Calculated properties

MgPd2Al in #225 was studied in DFT (PBEsol), where its electrical resistivity of a square nanowire 8 nm wide at 300 K equals 15.1 μΩ·cm. Li5BiO5 in #12 was studied in r2SCAN meta-GGA, where its ρ equals 4.65 g cm⁻³, its formation energy ΔE_cp relative to the most competing phases equals 0 meV per atom and its cohesive energy (E_coh) equals 3.99 eV/atom. Within r2SCAN meta-GGA, SrTa2O6 in P-31m is found to have a volume of 14.4 Å³ per atom. Experiment gives SrTa2O6 (Pnma) a volume of 13.12 Å³/atom (diffraction). CaZrN2 in #166 was studied in PBEsol, Reuss's bound at 300 K, where its B_R (300 K, PBEsol) equals 167.7 GPa. PdPt2Bi2Te2 in R3m (element: Pt) was studied in r2SCAN, with a core hole, where its mean E_B(Pt 4f7/2) with the core hole included equals 71.78 eV and its span of 4f7/2 XPS binding energies over all platinum sites equals 0.87 eV. Within r2SCAN+rVV10, IrNbO2Cl4 in #12 is found to have a calculated E_gap of 0.88 eV. Within r2SCAN+rVV10, IrTeI in #11 is found to have a formation enthalpy of -0.22 eV/atom. Within r2SCAN+rVV10, Li2CuAs in P63/mmc is found to have a magnetic moment of 0.00 Bohr magnetons per atom.